When zircon-type BTaO$_4$ (110) (slab thickness = 6.6 Å) is calculated with PBE (remark: doubtful: it includes the strain energy of another functional's geometry), the surface formation energy is 1.42 J m⁻².

We ran PBE on Ti$_3$TaNb$_2$C$_6$ [P2/m] and found that its density of states within about 0.4 eV of the Fermi energy is 0.302 states/eV per atom.

When Cd incorporated on the Ga sublattice in GaAl$_3$As$_2$SbP [Pm] (1 of 4 replaced) is calculated with PBEsol, the substitution energy is 0.91 eV.

When Te incorporated on the Se sublattice (next to 3 Nb) in NbMoSe$_4$ [P$\bar{6}$m2] (1 of 16 replaced) is calculated with r2SCAN+rVV10 (remark: doubtful: it includes the strain energy of another functional's geometry), the substitution energy is 0.89 eV.

We ran PBE on neutral Li at an interstitial site in antiperovskite Na$_3$OCl (40-site supercell) and found that its calculated largest spacing between adjacent energy levels near the Fermi level is 2.068 eV and its calculated HOMO-LUMO energy gap ΔE$_{HL}$ is 0.000 eV.

We ran PBEsol on the (100) surface of WGeSn [C2/m] (4.3 Å film) and found that its calculated band gap is 0.00 eV.

We ran PBE+D3(BJ) on an atomically thin sheet of WReSe$_4$ [Cm] (thickness of 2 layers) and found that its work function φ is 4.08 eV.

We ran rev-vdW-DF2 on SnSi$_3$CGe$_3$ (010) [Cm] (slab thickness = 3.8 Å) and found that its valence band maximum below the vacuum level is 4.76 eV.

We ran WC on TiTaC$_2$ (11$\bar{2}$0) [R$\bar{3}$m] (slab thickness = 7.7 Å) (remark: doubtful: it includes the strain energy of another functional's geometry) and found that its surface formation energy is 3.90 J m⁻².

We ran HSE06@PBE on an atomically thin sheet of SnSSe [C2/m] (thickness of 3 layers) and found that its calculated minimum direct band gap is 1.496 eV.

We ran r2SCAN+D3(BJ) on In$_2$Ga$_2$SSe$_3$ [Cm] and found that its lattice parameter along the a axis is 16.52 Å, its lattice parameter b is 3.842 Å, its length of lattice vector c is 6.653 Å, its volumetric mass density is 5.066 g/cc, its average distance from each atom to its closest neighbor is 2.508 Å and its lattice parameter β (conventional cell) is 97.77 deg.

We ran HSE06@PBE on GaAl$_2$As$_3$ (11$\bar{2}$0) [P3m1] (slab thickness = 6.0 Å) and found that its valence band maximum below the vacuum level is 5.63 eV.

When MoSeTe [P6$_3$mc] is calculated with LDA, the calculated band gap is 0.67 eV.

When TaCuAl$_2$ [Fmmm] is calculated with EAM (force field) (remark: doubtful: it relaxed to a cell whose proportions differ from the given one's by over 8%), the V/N is 15.4 Å^3/atom.

When FeCo3 [Pm-3m] is calculated with PBEsol, the net magnetic moment μ is 1.78 μ_B/atom.

When TiMo (100) [Cmmm] (slab thickness = 9.5 Å) is calculated with LDA (VWN) (remark: doubtful: it includes the strain energy of another functional's geometry), the surface formation energy is 2.86 J m⁻².

We ran PET-OMat-S (machine-learned potential) on Re$_3$Ni (0001) [P6$_3$/mmc] (slab thickness = 8.7 Å) and found that its surface formation energy is 2.77 J m⁻².

When Ta$_2$CuAl (110) [Pmmm] (slab thickness = 7.0 Å) is calculated with PBE, the average distance from each atom to its closest neighbor is 2.771 Å, the film thickness measured between the outermost atomic centers is 4.970 Å and the shortest interatomic distance is 2.750 Å.

When an atomically thin sheet of SnPtSe$_4$ [C2/m] (thickness of 2 layers) is calculated with vdW-DF, the calculated minimum direct band gap is 0.977 eV.

We ran PBE on AlIn$_3$C$_2$O$_2$ [P3m1] and found that its density of states within about 0.4 eV of the Fermi energy is 0.173 states/eV per atom.

We ran vdW-DF-cx on a neutral Si antisite on the Ge site in GeSiO$_4$ [C222$_1$] (24-atom simulation cell, with respect to the elemental phases) (remark: doubtful: it includes the strain energy of another functional's geometry) and found that its formation enthalpy is -3.55 eV.

We ran PBEsol on the (100) surface of Hf3Zr2TiN6 [C2/m] (9.5 Å film) and found that its calculated band gap is 0.00 eV.

When the (100) surface of Co2GeSi [P21] (17.9 Å film) is calculated with PBE, the work function φ is 4.49 eV.

When the (11-20) surface of CdSiNSb [P3m1] (7.8 Å film) is calculated with SevenNet-0 (machine-learned potential), the surface formation energy is 0.28 J m⁻².

When a neutral C vacancy (site 1 of 3) in GeC [Imm2] (30-site supercell) is calculated with r2SCAN, the density of states within about 0.4 eV of the Fermi energy is 0.234 states/eV per atom.

When an atomically thin sheet of SnSe$_2$ is calculated with PBEsol, the valence band maximum below the vacuum level is 5.93 eV.

When NbSe2 (P63/mmc) is measured, the work function is 5.9 eV. We ran optB88-vdW on an atomically thin sheet of NbSe$_2$ [P6$_3$/mmc] (thickness of 3 layers) and found that its work function φ is 5.72 eV.

We ran MACE-MPA-0+D3(BJ) (machine-learned potential) on S substituting for Se in beta-InSe [P63/mmc] (1 in 16) and found that its substitution energy is -0.17 eV.

When a neutral Ga vacancy in a sheet of GaS (36-site supercell) is calculated with LDA (remark: doubtful), the net spin magnetization integrated over the cell is 1 μ_B.

We ran PBEsol on Ga$_4$Te$_3$SSe$_2$ [P1] and found that its E$_{form}$ is -0.42 eV/atom.

We ran LDA on ZrMoSe2Te2 [P3m1] and found that its density of states within about 0.4 eV of the Fermi energy is 0.448 states/eV per atom.

When K$_2$PtH$_4$ (100) [I4/mmm] (slab thickness = 8.5 Å) is calculated with LDA, the electron affinity χ is 2.47 eV.